With PBE0, we obtain for zinc-blende CdS in F-43m an isotropic shear modulus of 18.7 GPa, an isotropic Young's modulus of 50.8 GPa, an isotropic Poisson's ratio of 0.359, an elastic constant C11 of 74.1 GPa, an elastic constant C12 of 53.0 GPa and an elastic constant C13 of 53.0 GPa. In experiments on CdS (P63mc), the Young's modulus is 42 GPa. In experiments on CdS (hexagonal, P63mc), the shear modulus is 15 GPa (293 K, polycrystal average from single-crystal data) and the Poisson's ratio is 0.38 (polycrystal, 293 K).

With AM05, we obtain for Ti2GeC MAX phase in P63/mmc an isotropic shear modulus of 117 GPa, an isotropic Young's modulus of 286 GPa, an isotropic Poisson's ratio of 0.218, an elastic constant C11 of 310 GPa, an elastic constant C12 of 82.7 GPa and an elastic constant C13 of 107 GPa.

Calculations on zirconium tin carbide MAX phase with HSE06 hybrid DFT yield an isotropic shear modulus of 89.7 GPa, an isotropic Young's modulus of 221 GPa, an isotropic Poisson's ratio of 0.233, an elastic constant C11 of 248 GPa, an elastic constant C12 of 68.0 GPa and an elastic constant C13 of 90.8 GPa. Experimentally, it has a Young's modulus of 178 GPa.

With BEEF-vdW, we obtain for AlCTi2 MAX phase in P63/mmc an isotropic shear modulus of 115 GPa, an isotropic Young's modulus of 271 GPa, an isotropic Poisson's ratio of 0.176, an elastic constant C11 of 304 GPa, an elastic constant C12 of 62.6 GPa and an elastic constant C13 of 62.1 GPa. When AlCTi2 (P63/mmc) is measured, the shear modulus is 118 GPa (polycrystal, ultrasonic speeds of sound), the Young's modulus is 277.6 GPa (polycrystal, 298 K, resonant ultrasound spectroscopy) and the Poisson's ratio is 0.19 (polycrystal, ultrasonic speeds of sound).

With revPBE, we obtain for orthorhombic beryllium silicon nitride in Pna21 an isotropic shear modulus of 170 GPa, an isotropic Young's modulus of 402 GPa, an isotropic Poisson's ratio of 0.186, an elastic constant C11 of 476 GPa, an elastic constant C12 of 112 GPa and an elastic constant C13 of 73.1 GPa.

Calculations on skutterudite LaP12Ru4 with revTPSS yield an isotropic shear modulus of 103 GPa, an isotropic Young's modulus of 257 GPa, an isotropic Poisson's ratio of 0.253, an elastic constant C11 of 308 GPa, an elastic constant C12 of 105 GPa and an elastic constant C13 of 105 GPa.

With vdW-DF2, we obtain for delafossite silver gallium oxide in R-3m an isotropic shear modulus of 43.3 GPa, an isotropic Young's modulus of 116 GPa, an isotropic Poisson's ratio of 0.336, an elastic constant C11 of 192 GPa, an elastic constant C12 of 74.1 GPa and an elastic constant C13 of 52.9 GPa.

Calculations on rutile ZnF2 in P42/mnm with vdW-DF3-opt2 yield an isotropic shear modulus of 34.1 GPa, an isotropic Young's modulus of 92.5 GPa, an isotropic Poisson's ratio of 0.357, an elastic constant C11 of 122 GPa, an elastic constant C12 of 96.9 GPa and an elastic constant C13 of 90.1 GPa. Measurements on it find a shear modulus of 39.4 GPa, a Poisson's ratio of 0.341 (rutile, 298 K, Hill average of single-crystal constants, ultrasonic pulse), a C11 of 125.5 GPa, a C12 of 91.8 GPa and a C13 of 83 GPa.

Calculations on ytterbium arsenide in Fm-3m with DFT (PBEsol) yield an isotropic shear modulus of 33.2 GPa, an isotropic Young's modulus of 85.3 GPa, an isotropic Poisson's ratio of 0.282, an elastic constant C11 of 167 GPa, an elastic constant C12 of 14.4 GPa and an elastic constant C13 of 14.4 GPa. In experiments on YbAs (Fm-3m), the C11 is 250.5 GPa (NaCl structure, single crystal, Brillouin scattering) and the C12 is 147.8 GPa (NaCl structure, single crystal, Brillouin scattering).

Calculations on hexagonal lutetium manganite in P63cm with DFT (PBEsol) yield an isotropic shear modulus of 76.3 GPa, an isotropic Young's modulus of 200 GPa, an isotropic Poisson's ratio of 0.308, an elastic constant C11 of 233 GPa, an elastic constant C12 of 120 GPa and an elastic constant C13 of 132 GPa.

Calculations on Al in Fm-3m with PBE0 yield an isotropic shear modulus of 33.7 GPa, an isotropic Young's modulus of 89.2 GPa, an isotropic Poisson's ratio of 0.323, an elastic constant C11 of 135 GPa, an elastic constant C12 of 58.9 GPa and an elastic constant C13 of 58.9 GPa. Measurements on it find a shear modulus of 25 GPa (fcc, 298 K), a Young's modulus of 70 GPa (thin rod), a Poisson's ratio of 0.345 (fcc), a C11 of 108 GPa (fcc) and a C12 of 60.7 GPa (fcc, single crystal).

Calculations on fcc nickel with vdW-DF-cx yield an isotropic shear modulus of 106 GPa, an isotropic Young's modulus of 273 GPa, an isotropic Poisson's ratio of 0.293, an elastic constant C11 of 307 GPa, an elastic constant C12 of 176 GPa and an elastic constant C13 of 176 GPa. As measured, it has a shear modulus of 77 GPa (approximate), a Young's modulus of 205 GPa (fcc, 288 K), a Poisson's ratio of 0.31 (293 K), a C11 of 245 GPa (single crystal, 300 K) and a C12 of 155 GPa (single crystal, mean of published measurements).

Calculations on beta-lithium gallate with rev-vdW-DF2 yield an isotropic shear modulus of 47.1 GPa, an isotropic Young's modulus of 120 GPa, an isotropic Poisson's ratio of 0.276, an elastic constant C11 of 169 GPa, an elastic constant C12 of 68.9 GPa and an elastic constant C13 of 52.1 GPa.

With rVV10, we obtain for rubidium tetrachlorocuprate in Cmce an isotropic shear modulus of 8.18 GPa, an isotropic Young's modulus of 21.7 GPa, an isotropic Poisson's ratio of 0.328, an elastic constant C11 of 49.0 GPa, an elastic constant C12 of 14.9 GPa and an elastic constant C13 of 14.8 GPa.

Calculations on rock-salt barium oxide in Fm-3m with B3LYP yield an isotropic shear modulus of 36.8 GPa, an isotropic Young's modulus of 94.0 GPa, an isotropic Poisson's ratio of 0.278, an elastic constant C11 of 116 GPa, an elastic constant C12 of 48.0 GPa and an elastic constant C13 of 48.0 GPa. As measured, BaO (Fm-3m) has a shear modulus of 35.37 GPa (rock salt, 298 K, adiabatic, Hill average of single-crystal constants, ultrasonic pulse), a Poisson's ratio of 0.256 (rock salt, single crystal, 298 K, Hill average from single-crystal constants, ultrasonic pulse), a C11 of 126 GPa and a C12 of 50.03 GPa (rock salt, 298 K).

Calculations on ErPdSb in F-43m with DFT (PBEsol) yield an isotropic shear modulus of 50.6 GPa, an isotropic Young's modulus of 131 GPa, an isotropic Poisson's ratio of 0.289, an elastic constant C11 of 164 GPa, an elastic constant C12 of 72.8 GPa and an elastic constant C13 of 72.8 GPa. As measured, it has a Young's modulus of 123 GPa (half-Heusler, polycrystal, spark plasma sintered, PEM).

With DFT (PBEsol), we obtain for Mn7SiO12 in I41/acd an isotropic shear modulus of 70.2 GPa, an isotropic Young's modulus of 186 GPa and an isotropic Poisson's ratio of 0.327.

Calculations on potassium in Im-3m with r2SCAN+rVV10 yield an isotropic shear modulus of 1.32 GPa, an isotropic Young's modulus of 3.53 GPa, an isotropic Poisson's ratio of 0.336, an elastic constant C11 of 4.2 GPa, an elastic constant C12 of 3.3 GPa and an elastic constant C13 of 3.3 GPa. When it is measured, the shear modulus is 1.3 GPa (bcc), the Young's modulus is 3.4 GPa, the Poisson's ratio is 0.35 (bcc, polycrystal, derived from measured elastic moduli), the C11 is 3.7 GPa (bcc, single crystal, 298 K) and the C12 is 3.14 GPa (A2, single crystal, 298 K, adiabatic).

With optB88-vdW, we obtain for cubic hafnium(IV) nitride an isotropic shear modulus of 127 GPa, an isotropic Young's modulus of 322 GPa, an isotropic Poisson's ratio of 0.265, an elastic constant C11 of 419 GPa, an elastic constant C12 of 133 GPa and an elastic constant C13 of 133 GPa.

Calculations on strontiofluorite (strontium fluoride) with DFT-LDA yield an isotropic shear modulus of 37.9 GPa, an isotropic Young's modulus of 99.0 GPa, an isotropic Poisson's ratio of 0.307, an elastic constant C11 of 140 GPa, an elastic constant C12 of 58.0 GPa and an elastic constant C13 of 58.0 GPa. Experimentally, it has a shear modulus of 35 GPa (298 K, ultrasonic pulse superposition), a Young's modulus of 89.91 GPa (single crystal), a Poisson's ratio of 0.29 (cubic, polycrystal, 293 K), a C11 of 124 GPa (cubic, single crystal, 298 K) and a C12 of 43.05 GPa (fluorite, single crystal, 300 K, ultrasonic).

Calculations on alpha-niobium dioxide with vdW-DF2 yield an isotropic shear modulus of 81.8 GPa, an isotropic Young's modulus of 215 GPa, an isotropic Poisson's ratio of 0.317, an elastic constant C11 of 329 GPa, an elastic constant C12 of 115 GPa and an elastic constant C13 of 140 GPa. Experimentally, it has a shear modulus of 97.19 GPa (tetragonal, 296 K, Hill average from single-crystal constants, ultrasonic pulse), a Poisson's ratio of 0.319 (tetragonal, 296 K, Hill average from single-crystal constants, ultrasonic pulse), a C11 of 433 GPa (single crystal, 293 K), a C12 of 93 GPa (295 K, ultrasonic velocities) and a C13 of 171 GPa (low-temperature phase (distorted rutile), single crystal, low temperature).

With PBE0, we obtain for zinc-blende BP in F-43m an isotropic shear modulus of 176 GPa, an isotropic Young's modulus of 395 GPa, an isotropic Poisson's ratio of 0.123, an elastic constant C11 of 368 GPa, an elastic constant C12 of 78.5 GPa and an elastic constant C13 of 78.5 GPa. In the lab, it shows a shear modulus of 136 GPa, a Young's modulus of 324 GPa, a Poisson's ratio of 0.19, a C11 of 315 GPa (293 K) and a C12 of 100 GPa (293 K).

With r2SCANh, we obtain for rock-salt RbCl in Fm-3m an isotropic shear modulus of 8.39 GPa, an isotropic Young's modulus of 21.6 GPa, an isotropic Poisson's ratio of 0.285, an elastic constant C11 of 40.2 GPa, an elastic constant C12 of 5.0 GPa and an elastic constant C13 of 5.0 GPa. In experiments on RbCl (Fm-3m), the shear modulus is 7.61 GPa (rock salt, 298 K, Hill average from single-crystal stiffnesses, ultrasonic pulse), the Young's modulus is 19.73 GPa (NaCl structure, polycrystal, 298 K, Voigt-Reuss-Hill average of single-crystal constants, from single-crystal elastic constants), the Poisson's ratio is 0.29 (cubic, 293 K, polycrystalline average calculated from single-crystal elastic data), the C11 is 36.3 GPa (rock salt, single crystal) and the C12 is 6.12 GPa (cubic, single crystal, 300 K).

Calculations on orthorhombic lead hafnate in Pbam with r2SCAN+D4 yield an isotropic shear modulus of 80.6 GPa, an isotropic Young's modulus of 203 GPa, an isotropic Poisson's ratio of 0.257, an elastic constant C11 of 209 GPa, an elastic constant C12 of 91.7 GPa and an elastic constant C13 of 66.2 GPa.

Calculations on cubic barium titanate with MS2 yield an isotropic shear modulus of 118 GPa, an isotropic Young's modulus of 291 GPa, an isotropic Poisson's ratio of 0.229, an elastic constant C11 of 316 GPa, an elastic constant C12 of 111 GPa and an elastic constant C13 of 111 GPa. When it is measured, the Young's modulus is 120 GPa (cubic, ceramic, above Tc), the C11 is 214 GPa (cubic) and the C12 is 140 GPa (cubic). When BaTiO3 (P4mm) is measured, the shear modulus is 37 GPa (298 K) and the Poisson's ratio is 0.31 (ceramic, density 5.5 g/cm3).

Calculations on antifluorite diberyllium boride with DFT (PBEsol) yield an isotropic shear modulus of 114 GPa, an isotropic Young's modulus of 273 GPa, an isotropic Poisson's ratio of 0.195, an elastic constant C11 of 266 GPa, an elastic constant C12 of 90.9 GPa and an elastic constant C13 of 90.9 GPa. In the lab, Be2B (Fm-3m) shows a shear modulus of 130 GPa (ceramic, contains BeO and BeB2 impurities, some porosity).

Calculations on fluorite uranium dioxide with r2SCAN0 yield an isotropic shear modulus of 95.8 GPa, an isotropic Young's modulus of 251 GPa, an isotropic Poisson's ratio of 0.310, an elastic constant C11 of 411 GPa, an elastic constant C12 of 125 GPa and an elastic constant C13 of 125 GPa. As measured, UO2 (Fm-3m) has a shear modulus of 85 GPa, a Young's modulus of 183 GPa (ceramic, 297 K, sintered), a Poisson's ratio of 0.32, a C11 of 396 GPa (298 K, ultrasonic pulse) and a C12 of 121 GPa (single crystal, 300 K).

With r2SCAN meta-GGA, we obtain for rock-salt titanium carbide in Fm-3m an isotropic shear modulus of 193 GPa, an isotropic Young's modulus of 466 GPa, an isotropic Poisson's ratio of 0.206, an elastic constant C11 of 530 GPa, an elastic constant C12 of 130 GPa and an elastic constant C13 of 130 GPa. As measured, it has a shear modulus of 188.51 GPa, a Young's modulus of 451 GPa (fcc), a Poisson's ratio of 0.17 (sound velocity), a C11 of 500 GPa (cubic, single crystal, 298 K) and a C12 of 113 GPa (cubic, single crystal, 298 K).

With r2SCAN+D4, we obtain for B4C in Cm an isotropic shear modulus of 216 GPa, an isotropic Young's modulus of 502 GPa and an isotropic Poisson's ratio of 0.161. In experiments on B4C (R-3m), the shear modulus is 182 GPa (300 K) and the Young's modulus is 450 GPa. In experiments on B4C (phase not stated), the Poisson's ratio is 0.17 (ceramic, hot pressed, minor secondary phases, porosity below 0.1%, dynamic).

Calculations on phenakite (beryllium silicate) with RPBE yield an isotropic shear modulus of 94.3 GPa, an isotropic Young's modulus of 238 GPa, an isotropic Poisson's ratio of 0.261, an elastic constant C11 of 295 GPa, an elastic constant C12 of 119 GPa and an elastic constant C13 of 77.7 GPa. In experiments on Be2SiO4 (R-3), the shear modulus is 98.9 GPa (isotropic average of measured elastic constants), the C11 is 341.9 GPa, the C12 is 148 GPa and the C13 is 136 GPa (phenacite, single crystal, 298 K).

Calculations on AlB2-type tantalum diboride with B3LYP yield an isotropic shear modulus of 185 GPa, an isotropic Young's modulus of 462 GPa, an isotropic Poisson's ratio of 0.247, an elastic constant C11 of 596 GPa, an elastic constant C12 of 137 GPa and an elastic constant C13 of 216 GPa. Measurements on TaB2 (P6/mmm) find a shear modulus of 228 GPa (powder) and a Young's modulus of 550 GPa.

Calculations on CeSn3 in Pm-3m with rev-vdW-DF2 yield an isotropic shear modulus of 34.2 GPa, an isotropic Young's modulus of 86.5 GPa, an isotropic Poisson's ratio of 0.264, an elastic constant C11 of 91.7 GPa, an elastic constant C12 of 46.0 GPa and an elastic constant C13 of 46.0 GPa. As measured, it has a Young's modulus of 69 GPa (nanoindentation) and a C11 of 81 GPa.